Simulation summary

| Crystal | Space group | System | observed | Method | Volume [Å³ per atom] |
|---|---|---|---|---|---|
| Ba<sub>3</sub>AlSb<sub>3</sub> | Cmce | - | - | r2SCAN+rVV10 | 38 |
| Ba<sub>3</sub>Fe<sub>2</sub>O<sub>7</sub> | Cmce | - | - | r2SCAN+U | 14 |
| Li2La2Ti3O10 | I4/mmm | - | - | DFT (PBEsol) | 11 |
| KFe<sub>2</sub>TaSe<sub>4</sub> | Cm | - | - | r2SCAN+rVV10 | 29 |
| KPt4Ge2 | Cmmm | no spin | - | r2SCAN meta-GGA | 20 |
| Cs<sub>2</sub>Li<sub>2</sub>TiS<sub>4</sub> | C222 | - | - | r2SCANh | 28 |
| NbV<sub>3</sub>O<sub>8</sub> | Immm | - | - | r2SCAN+U | 10 |
| cubic Laves phase LaFe<sub>2</sub> | - | - | - | r2SCAN meta-GGA | 18 |
| LiBaP | P-6m2 | - | - | LAK | 26 |
| Ag<sub>4</sub>Fe<sub>2</sub>Cr<sub>2</sub>O<sub>11</sub> | P321 | - | - | r2SCAN+rVV10 | 18 |
| KPdPS<sub>4</sub> | P4<sub>2</sub>/mnm | - | - | r2SCAN+rVV10 | 27 |
| CaSc<sub>3</sub>SbTe<sub>4</sub> | P2<sub>1</sub>/m | - | - | r2SCAN meta-GGA | 30 |
| Ag<sub>3</sub>VS<sub>4</sub> | P-43m | - | - | DFT (PBE) | 27 |
| Cs<sub>2</sub>KNiF<sub>6</sub> | Fm-3m | - | - | r2SCAN meta-GGA | 18 |
| FeO | P42/mmc | - | FeO (R-3m): volume = 10.07 Å³/atom (8 K, diffraction) | HSE06 hybrid DFT | 12 |
| IrSn<sub>2</sub> | Fm-3m | - | volume = 21.22 Å³/atom (diffraction) | DFT (PBE) | 22 |
| K<sub>2</sub>Ta<sub>3</sub>Se<sub>9</sub> | Amm2 | - | - | r2SCAN meta-GGA | 30 |
| LiAgSnTe2 | P4/nmm | - | - | HSEsol | 26 |
| TiMnNi2Be4 | No. 139 | - | - | r2SCAN+rVV10 | 10 |
| Cu<sub>5</sub>ScS<sub>4</sub> | C2/m | - | - | r2SCAN meta-GGA | 16 |
| Ba<sub>2</sub>SnTeO<sub>6</sub> | R-3 | - | - | r2SCANh | 15 |
| Re<sub>3</sub>Cl<sub>13</sub> | P1 | - | - | r2SCAN+rVV10 | 24 |
| ScNbGa | I4/mmm | - | - | DFT (PBE) | 19 |
| MnTiI<sub>4</sub> | P2/m | - | - | r2SCAN+U+rVV10 | 34 |